DFT results

Within DFT (PBEsol), In3Ga4P6As [Cm] is found to have a cell volume per atom of 22.6 A^3/atom.

Within r2SCAN meta-GGA, V<sub>2</sub>Cr<sub>2</sub>C<sub>3</sub> [C2/m, No. 12] (+0.5% (001) biaxial strain) is found to have a cell volume per atom of 9.8 A^3/atom.

Within MACE-MPA-0 (machine-learned potential), Pd2Pt7AuAg [Cm] (+1% biaxial strain in the (010) plane) is found to have a cell volume per atom of 16.0 A^3/atom.

Within r2SCAN meta-GGA, P<sub>4</sub>N<sub>6</sub>O [Pnnm, No. 58] is found to have a cell volume per atom of 13.0 A^3/atom.

Within SOGGA11, V<sub>7</sub>Ru [I4/mmm, No. 139] is found to have a cell volume per atom of 14.0 A^3/atom.

Hf<sub>4</sub>WN<sub>4</sub> [I4/m, No. 87] was studied in r2SCAN meta-GGA, where its cell volume per atom equals 12.2 A^3/atom.

Within HSE06 hybrid DFT, Ba<sub>6</sub>MgZn<sub>2</sub>In<sub>3</sub> [Immm, No. 71] is found to have a cell volume per atom of 38.0 A^3/atom.

TaW2CN2 [P3m1] was studied in r2SCAN meta-GGA, where its cell volume per atom equals 10.6 A^3/atom.

Within PET-OMAD-S+D3(BJ) (machine-learned potential), C<sub>10</sub>H<sub>10</sub>F<sub>6</sub>ClN<sub>2</sub>P [C2/m, No. 12] is found to have a cell volume per atom of 11.2 A^3/atom.

CoAl<sub>2</sub>SO<sub>8</sub> [Cmmm, No. 65] (+1.6% (001) biaxial strain) was studied in HSE06 hybrid DFT, where its cell volume per atom equals 8.6 A^3/atom.

C<sub>10</sub>H<sub>4</sub>Cl<sub>5</sub>NO<sub>2</sub>S [P-1, No. 2] (-1% strain applied along the [001] axis) was studied in rVV10, where its cell volume per atom equals 14.8 A^3/atom. In experiments on unstrained C10H4Cl5NO2S (P-1), the volume is 15.86 Å³/atom (294 K, diffraction).

chlorine [Pbca, No. 61] (P = 2 GPa) was studied in DFT-LDA, where its cell volume per atom equals 19.9 A^3/atom. Experiment gives Cl (Cmce) at ambient pressure a volume of 28.86 Å³/atom (113 K, diffraction).

NaScAg<sub>2</sub>Cl<sub>6</sub> [R3, No. 146] (P = 3 GPa) was studied in r2SCAN meta-GGA, where its cell volume per atom equals 22.1 A^3/atom.

Hf<sub>2</sub>CAs [P6<sub>3</sub>/mmc, No. 194] (-1% (0001) biaxial strain) was studied in PBEsol+SOC, where its cell volume per atom equals 15.2 A^3/atom.

Within DFT-LDA, TaRuCo [P6<sub>3</sub>/mmc, No. 194] is found to have a cell volume per atom of 13.2 A^3/atom.

VMoNi14 [Imm2] was studied in r2SCAN meta-GGA, where its cell volume per atom equals 10.8 A^3/atom.